PBE+D3(BJ) run on TiS2 (titanium(IV) sulfide) (space group P-3m1, #164), +3% isotropic strain within the (0001) plane finished: energy difference ΔE with respect to the unstrained lattice = 14.99 meV per atom, average of the two in-plane principal stresses (tension taken as positive) = 4.736 GPa
DFT-HSE06 run on ordered Sn0.5Ge0.5O2, nanosheet, uniaxially strained by -1.6% along a shortest lattice vector finished: calculated minimum vertical band gap = 4.976 eV
DFT-PBE run on V3Ni2Ge (space group Fd-3m, #227) finished: calculated lowest unoccupied minus highest occupied band energy on the Brillouin-zone sampling grid (can exceed the band gap, 0 if smaller than 0.1 eV) = 0.00 eV
MACE-MPA-0 (machine-learned potential) run on Sn2Si3 (space group Imm2), -0.5% biaxial strain in the (100) plane finished: energy difference ΔE with respect to the unstrained lattice = 0.457 meV per atom, average of the two in-plane principal stresses (tension taken as positive) = -0.560 GPa
GFN1-xTB (tight binding) run on hcp copper (space group P6_3/mmc, #194), +2% isotropic strain within the (11-20) plane finished: energy difference ΔE with respect to the unstrained lattice = 3.186 meV per atom, average of the two in-plane principal stresses (tension taken as positive) = 1.959 GPa
DFT-PBEsol run on Rb2GeSe3 (space group C2/m), -2.4% uniaxial strain along [001], other dimensions held finished: ⟨dNN⟩ = 2.679 angstrom, shortest Se–X distance (X in the first shell) = 2.306 angstrom, longest center-to-vertex distance in the Se coordination polyhedron = 2.439 angstrom
SevenNet-l3i5 (machine-learned potential) run on NbMo2S3Se3 (space group P3m1, #156) (remark: doubtful: it includes the strain energy of another functional's geometry) finished: enthalpy of formation = -0.8 eV/atom
DFT-PBE run on L12 AuAg3 (space group Pm-3m, #221) (remark: doubtful) finished: average electron speed at the Fermi level = 10.64 10⁵ m/s
DFT-PBEsol run on ordered Ta5Ge2.5Si0.5 (space group Fmm2, #42), +1.2% isotropic strain within the (001) plane finished: unit cell dimension a = 9.428 angstrom, unit-cell parameter b = 12.08 angstrom, c-axis lattice parameter = 9.229 angstrom, volumetric mass density = 13.91 g cm⁻³, ⟨dNN⟩ = 2.613 angstrom, shortest Ge–X distance (X in the first shell) = 2.489 angstrom
PET-OMat-S (machine-learned potential) run on TaCrN2 (space group Imm2, #44) finished: lowest zone-centre optic mode frequency (negative when imaginary) = 239.4 cm^-1
DFT-PBEsol run on TiCrC2 (space group R-3m, #166), -1.5% isotropic strain within the (11-20) plane (remark: doubtful) finished: energy difference ΔE with respect to the unstrained lattice = 8.447 meV per atom
DFT-PBE run on ordered Mo0.25W0.75S2, nanosheet finished: E_vac − E_CBM = 3.7 eV
DFT-PBE run on Ba2Bi2O5 (space group P2_1/c, #14) finished: calculated minimum vertical band gap = 2.130 eV
DFT-PBEsol run on GaAlO3 (space group R3m, #160) finished: volume = 10 Å3/atom
DFT-PBEsol run on rock-salt germanium monoselenide finished: volume = 21 Å3/atom; vs experiment: GeSe (Pnma): volume = 22.91 Å³/atom (diffraction)
DFT-PBE run on FePdAgIn (space group F-43m, #216) finished: net magnetization = 0.8 μ_B/atom
DFT-PBEsol run on Au3Zn (space group Pm-3m, #221) finished: unit cell dimension a = 4.021 angstrom, volumetric mass density = 16.76 g cm⁻³, ⟨dNN⟩ = 2.844 angstrom
SevenNet-0 (machine-learned potential) run on Ba2SbTaO6 (space group P4/mmm) finished: enthalpy of formation = -2.5 eV/atom
LAK run on W2MoSi6 (space group Immm) finished: density of states within about 0.2 eV of the Fermi energy = 0.065 states/eV per atom
DFT-r2SCAN run on RuCu2Al6 (space group I4/mmm, #139), pressure: 1.5 GPa finished: calculated band-gap energy = 0.0 eV
rSCAN run on orthorhombic PtSi (space group Pnma) finished: density of states within about 0.2 eV of the Fermi energy = 0.218 states/eV per atom
PET-OMat-S+D3(BJ) (machine-learned potential) run on t-zirconium oxide finished: Voigt–Reuss–Hill shear modulus = 74.81 GPa, isotropic Young's modulus in the Voigt–Reuss–Hill (VRH) scheme = 197.2 GPa, second-order elastic constant C11 = 364.6 GPa, second-order elastic constant C12 = 212.7 GPa, second-order elastic constant C13 = 60.33 GPa, second-order elastic constant C33 = 285.7 GPa; vs experiment: Young's modulus = 200 GPa (tetragonal, ceramic); ZrO2 (monoclinic, P21/c): shear modulus = 97 GPa (polycrystal, extrapolated to zero porosity)
DFT-r2SCAN run on AgCuCo (space group I4mm, #107), pressure: 3 GPa finished: density of states within about 0.2 eV of the Fermi energy = 0.690 states/eV per atom, average electron speed at the Fermi level = 3.980 10⁵ m/s, spin polarization around the Fermi energy = -61.02 %, maximum local spin moment = 1.889 μB
PBEsol+D3(BJ) run on CdPbS2 (space group P4/mmm, #123) finished: density of states within about 0.2 eV of the Fermi energy = 0.144 states/eV per atom
DFT-r2SCAN run on AsSbSTe2 (space group R3m, #160) (remark: doubtful: it includes the strain energy of another functional's geometry) finished: enthalpy of formation = -0.1 eV/atom
DFT-PBEsol run on β-NiZn (space group Pm-3m, #221), uniaxial strain ∥ [001]: -3.6%, transverse dimensions constant finished: density of states within about 0.2 eV of the Fermi energy = 0.512 states/eV per atom, average electron speed at the Fermi level = 5.254 10⁵ m/s, tension-positive uniaxial stress = -6.724 GPa
PET-OMAD-S (machine-learned potential) run on cubic calcium zirconium oxide (space group Pm-3m, #221), pressure: 1.5 GPa finished: volume = 14 Å3/atom; vs experiment: CaZrO3 (Pm-3m) at ambient pressure: volume = 12.99 Å³/atom (diffraction)
DFT-PBEsol run on diamond cubic elemental silicon finished: volume = 20 Å3/atom; vs experiment: volume = 20.02 Å³/atom (298 K, diffraction)
DFT-PBE run on Ti2O3 (space group R-3m) (remark: doubtful) finished: mean high-frequency relative permittivity = 4.123; vs experiment: Ti2O3 (R-3c): electronic permittivity = 27.7 (along c, IR reflectance oscillator fit)
PET-OMat-S (machine-learned potential) run on AlHf2VO8 (space group I-4, #82), +1.2% isotropic strain within the (001) plane finished: energy difference ΔE with respect to the unstrained lattice = 4.112 meV per atom, average of the two in-plane principal stresses (tension taken as positive) = 5.134 GPa
DFT-PBE run on hcp elemental silver, -3.6% isotropic strain within the (0001) plane finished: density of states within about 0.2 eV of the Fermi energy = 0.281 states/eV per atom, average electron speed at the Fermi level = 13.72 10⁵ m/s, average of the two in-plane principal stresses (tension taken as positive) = -7.802 GPa
DFT-PBEsol run on BaMnWSiO6 (space group F-43m, #216) finished: volume = 12 Å3/atom